Computed values

Formula  Space group  Case  Method  Remark  Result  lab value
La4FeCoO8  Cmmm  -  PBE+U  -  lattice constant a 5.548 Å; lattice constant b 12.60 Å; lattice constant c 5.579 Å  -
ZnC2Se2  No. 7  -  DFT (PBEsol)  -  mean distance from the Zn site to its 3 nearest neighbours 2.192 Å  -
NbS2Cl2  No. 12  uniaxial strain ∥ [001]: -3.6%  HSE06@PBE  -  computed smallest direct gap 2.240 eV  -
rubidium potassium chromium oxide Rb2K4Cr2O7  No. 14  -  PBE+U  -  energy of formation -1.92 eV/atom  -
2H-aluminum nitride  -  -  r2SCAN meta-GGA  -  volume 10.4 Å³/atom  volume = 10.43 Å³/atom (diffraction)
indium copper oxide InCuO  No. 67  -  revPBE  doubtful: it relaxed to a cell whose proportions differ from the given one's by over 8%; without LO-TO splitting  top optical phonon 594 cm-1  -
tantalum vanadium molybdenum selenide TaV2MoSe6  No. 146  biaxially strained by +2.25% in the (0001) plane, cell otherwise fixed  DFT (PBE)  doubtful: the average over energy may be far from the value at the Fermi level itself, and can even change the other way  spin polarisation near the Fermi level 17.65 %  -
copper cobalt tin selenide (Cu2CoSnSe4)  No. 42  uniaxial strain ∥ [001]: -3%  DFT (PBEsol)  -  net moment 0.00 μB/atom  -
indium gallium aluminum nitride InGaAl2N4  No. 111  5 GPa  DFT (PBE)  without LO-TO splitting  top optical phonon 675 cm-1  -
strontium titanium ruthenium oxide Sr2TiRuO6  No. 87  -  r2SCAN meta-GGA  -  density of states within about 0.2 eV of the Fermi level 0.585 states/eV per atom  -
CaTi2S4  P2/m  -  PET-OMat-S (machine-learned potential)  -  volume 20.2 Å³/atom  -
Ru-Pt compound RuPt  No. 166  -  DFT (PBEsol)  -  volume 14.2 Å³/atom  -
WMoS2Se2  No. 8  -  PBE+D3(BJ)  -  lattice constant a 25.48 Å; lattice constant b 3.213 Å; lattice constant c 5.561 Å; density 7.491 g/cm³; mean distance to the nearest neighbour 2.446 Å; β of the conventional cell 102.2 °  -
delafossite ScCuO2  No. 166  -  LAK  doubtful: it includes the strain energy of another functional's geometry  energy of formation -2.71 eV/atom  -
BaSrTi2O6  P4/mmm  -2% biaxial strain in the (110) plane  DFT (PBE)  -  mean electron mass 0.57 m_e  -
cobalt nickel silicide Co3NiSi8  No. 47  -  PET-OMat-S (machine-learned potential)  -  volume 12.8 Å³/atom  -
strontium titanium lead oxide Sr2TiPbO6  No. 225  -  DFT (PBEsol)  -  computed band gap 1.92 eV  -
Ir-Cu-Al compound IrCu2Al6  No. 10  16 GPa  DFT (PBEsol)  -  volume 14.6 Å³/atom  -
In2AlSb3  P-3m1  -  MACE-MPA-0 (machine-learned potential)  -  energy of formation 0.01 eV/atom  -
titanium platinum nickel germanide Ti3Pt2NiGe3  No. 119  (001) plane strained biaxially by +1.2%  DFT (PBE)  -  hole mass (harmonic mean over directions) 0.735 m_e; energy relative to the unstrained cell 2.354 meV/atom; mean in-plane stress, positive in tension 2.164 GPa  -
TiMo3Se4Te4  -  atomically thin sheet, with the lattice vectors of Hf3TiSe4Te4  PBE+SOC  -  density of states within about 0.2 eV of the Fermi level 0.626 states/eV per atom  -
magnesium aluminum tantalum oxide Mg2AlTaO6  No. 123  -  DFT (PBE)  -  mean electron mass 0.33 m_e  -
CaV2Si2O8  No. 165  -  r2SCAN meta-GGA  -  net moment 0.31 μB/atom  -
lithium osmium tin oxide LiOsSn2O6  No. 225  -  DFT (PBE)  -  lowest optical phonon at the zone centre (negative if imaginary) -193.6 cm⁻¹  -